Hf₃ZrO₈ in P4̄m2, substitutional silicon on the hafnium site (site 2 of 2), with 16.7% silicon | HSE06@PBE | theoretical width of the largest electronic gap close to EF: 6.475 eV | theoretical E_LUMO − E_HOMO: 6.475 eV
SnSiO4 in P-421m | r²SCAN | unit-cell parameter a: 4.466 angstrom | c lattice constant: 5.927 angstrom
FeNi₂ in P2/m, (0 0 1) slab, 6.0 Å thick film | optB88-vdW | electronic density of states near the Fermi level (within about 0.2 eV): 1.020 states/eV per atom | spin polarization ratio near the Fermi energy: -70.88 % | largest single-site spin moment (m_max): 2.874 μ_B
tetragonal BaNi2As2 in I4/mmm, (100) surface, 6.2 Å film | PBE | surface energy γ: 0.75 J/m2
In4AsP3 in P-43m | PBE+D3(BJ) | highest zone-center phonon frequency of the computed cell: 312.0 cm-1 | E_mix (ref. InP and InAs, both F4̄3m): 5.268 meV per atom
scheelite zirconium germanate, (0 0 1) slab, 10.7 Å thick film | PBE | nearest-neighbor distance averaged over all atoms: 1.857 angstrom | film thickness t from the outermost nuclear positions: 9.824 angstrom | smallest interatomic separation: 1.804 angstrom
SnSi7 in I-42m, P substituting for Si (site 1 of 3), 1 in 28 | r²SCAN | theoretical width of the largest electronic gap close to EF: 0.523 eV | theoretical E_LUMO − E_HOMO: 0.000 eV
LuTaO₄ (lutetium tantalate) in P2/c | PBE | smallest interatomic separation: 1.902 angstrom
Hf₃Zr₂S₁₀ in C2/m, ultrathin sheet, layer count 2 | PBE+D3(BJ) | conduction band minimum below the vacuum level: 5.28 eV
Si₅Ge₄Sn in R3m, substitutional antimony on the germanium site (next to 4 Si), with 25% antimony | r²SCAN | unit-cell parameter a: 4.032 angstrom | c lattice constant: 50.40 angstrom | mean distance between the dopant and its 4 nearest neighbours: 2.624 angstrom | relative change in mean atomic volume: 5.464 %
InGaAsSb in Pm, S substituting for Sb (next to 3 Ga and 1 In), 25% S | PBEsol | unit-cell parameter a: 6.044 angstrom | unit-cell edge length b: 4.276 angstrom | c lattice constant: 8.582 angstrom | mean distance between the dopant and its 4 nearest neighbours: 2.537 angstrom | relative change in mean atomic volume: -2.230 %
ZnCdSe2 in P3m1 | r²SCAN | theoretical width of the largest electronic gap close to EF: 1.216 eV | theoretical E_LUMO − E_HOMO: 1.216 eV; vs experiment: ZnCdSe2 (alloy, F-43m): band gap = 2.1 eV (experimental value quoted from Adachi's 2009 compilation)
Li₃Bi (lithium bismuthide) in P6₃/mmc | GLLB-SC | theoretical lowest direct bandgap: 1.607 eV
WTiO₄ in P2/c, (0 0 1) slab, 4.9 Å thick film | MACE-MPA-0 (machine-learned potential) | surface energy γ: 0.83 J/m2
hcp Al in P63/mmc, Mn substituting for Al, 1 in 48 | PBEsol | substitutional energy: -0.10 eV
Hg5SSe2Te2 in R3m, (11-20) surface, 8.8 Å film | PBEsol | conduction band minimum below the vacuum level: 4.54 eV